r2SCAN meta-GGA predicts that CePd6Bi in Fm-3m, No. 225 has a ΔH$_f$ of -0.50 eV atom⁻¹. Measurements on Sb2O5 (C2/c) find a formation enthalpy of -971.9 kJ/mol (298 K, Barin thermochemical tables). GGA-PBEsol gives Sb2O5 in Cc a ΔH$_f$ of -1.18 eV atom⁻¹. r²SCAN+rVV10 gives Co$_2$(TeO$_3$)Cl$_2$ in P2$_1$/m, no. 11 a ΔH$_f$ of -1.15 eV atom⁻¹. r2SCAN meta-GGA predicts that Sr2CuIrO6 in I4/m has a ΔH$_f$ of -1.81 eV atom⁻¹. r²SCAN+U gives Li$_5$Mn$_3$O$_8$ in P1, no. 1 a ΔH$_f$ of -2.17 eV atom⁻¹. r²SCAN+U gives Sr$_2$FeTaO$_6$ in P2$_1$/c, no. 14 a ΔH$_f$ of -3.02 eV atom⁻¹. GGA-PBE predicts that HfS$_2$ (hafnium disulfide) in P$\bar{3}$m1, no. 164 has a ΔH$_f$ of -1.58 eV atom⁻¹. r2SCAN meta-GGA predicts that Mg$_3$PbBi in P3m1, no. 156 has a ΔH$_f$ of -0.14 eV atom⁻¹. r²SCAN+U gives Li$_7$Co$_3$O$_{10}$ in C2/m, no. 12 a ΔH$_f$ of -1.64 eV atom⁻¹. r2SCAN meta-GGA gives Rb$_3$Sc$_2$CrO$_6$ in C2/m, no. 12 a ΔH$_f$ of -2.61 eV atom⁻¹. r2SCAN meta-GGA predicts that FeInF$_6$ in R$\bar{3}$, no. 148 has a ΔH$_f$ of -2.70 eV atom⁻¹. r2SCAN meta-GGA gives Ca$_5$MgSn$_3$ in Imm2, no. 44 a ΔH$_f$ of -0.66 eV atom⁻¹. r²SCAN+rVV10 predicts that full-Heusler Sr$_2$AuBi (ISPIN = 1) has a ΔH$_f$ of -0.97 eV atom⁻¹. HSE06 hybrid DFT gives KHfO$_2$F in P4/mmm, no. 123 a ΔH$_f$ of -3.15 eV atom⁻¹. r2SCAN meta-GGA gives Co$_2$Ta$_9$S$_6$ in P$\bar{6}$2m, no. 189 a ΔH$_f$ of -0.83 eV atom⁻¹. r2SCAN meta-GGA predicts that Cr$_4$F$_{11}$ in C2/c, no. 15 has a ΔH$_f$ of -2.99 eV atom⁻¹. r²SCAN+rVV10 gives NaV2HS2 in P4/mmm a ΔH$_f$ of -1.00 eV atom⁻¹. r²SCAN+U+rVV10 predicts that MnNbI$_6$ in P312, no. 149 has a ΔH$_f$ of -0.65 eV atom⁻¹. r2SCAN meta-GGA predicts that Ca2MnIrO6 in P21/c has a ΔH$_f$ of -2.23 eV atom⁻¹. r2SCAN meta-GGA gives YCo in Pm$\bar{3}$m, no. 221 a ΔH$_f$ of -0.09 eV atom⁻¹. r2SCAN meta-GGA gives LaPd$_2$B$_2$C in I4/mmm, no. 139 a ΔH$_f$ of -0.58 eV atom⁻¹. Experimentally, ZnMoO4 (P-1) has a formation enthalpy of -1139.7 kJ/mol. r²SCAN+D4 predicts that ZnMoO$_4$ (zinc molybdate) in P2/c, no. 13 has a ΔH$_f$ of -2.02 eV atom⁻¹. r²SCAN+U gives PbFe$_2$O$_4$ in P6$_3$, no. 173 a ΔH$_f$ of -1.52 eV atom⁻¹. r2SCAN meta-GGA predicts that ZrNiP$_2$ in P4/nmm, no. 129 has a ΔH$_f$ of -1.03 eV atom⁻¹.